DFT results

Ru2Ge3 [P-4c2] by revTPSS -> E_f -0.42 eV atom⁻¹
orthorhombic Lu7CsSe11 [Cmce] by r2SCAN+rVV10 -> volume per atom 27.9 A^3/atom; vs expt.: volume 28.19 Å³/atom (293 K, diffraction)
A15 Mo3Si [Pm-3n] by optB88-vdW -> volume per atom 14.8 A^3/atom; vs expt.: volume 14.61 Å³/atom (diffraction)
A15 AuTi3 by revPBE+D3 -> E_f -0.40 eV atom⁻¹
alpha-BeCl2 [Ibam] by optB88-vdW -> volume per atom 21.7 A^3/atom; vs expt.: volume 22.58 Å³/atom (diffraction)
cubic Ir2Ce [Fd-3m] by r²SCAN -> net spin moment 0.14 μ_B/atom
rock-salt TaC [Fm-3m] by rVV10 -> E_f -0.50 eV atom⁻¹; vs expt.: formation enthalpy -144.1 kJ/mol (298 K)
CaCl2-type CaBr2 [Pnnm] by B3LYP -> computed energy gap 5.91 eV
CdTe by GGA-PBE -> computed direct band gap 0.59 eV; vs expt.: band gap 1.44 eV
euclase (BeAlSiO5H) by PBE+D3 -> volume per atom 8.8 A^3/atom; vs expt.: volume 8.67 Å³/atom (diffraction)
antifluorite Li2Te by GGA-PBEsol -> volume per atom 22.4 A^3/atom; vs expt.: volume 22.93 Å³/atom (diffraction)
orthorhombic Fe7C3 [Pnma] by revPBE+D3 -> isotropic shear modulus 107 GPa, E (polycrystalline average) 283 GPa, orientation-averaged Poisson's ratio 0.321, elastic tensor component C11 391 GPa, elastic tensor component C12 182 GPa, elastic tensor component C13 191 GPa
In [I4/mmm] by DFT-LDA -> bulk modulus 50 GPa; vs expt.: bulk modulus 39.6 GPa (isothermal)
Ag3CuS2 [I41/amd], on the r2SCAN structure by r2SCAN0 -> computed energy gap 1.89 eV; vs expt.: band gap 1.05 eV (jalpaite, 298 K, direct)
AlB2-type ErSi2 by HSE -> volume per atom 18.5 A^3/atom
La3Si2 [P4/mbm] by vdW-DF3-opt2 -> net spin moment 0.00 μ_B/atom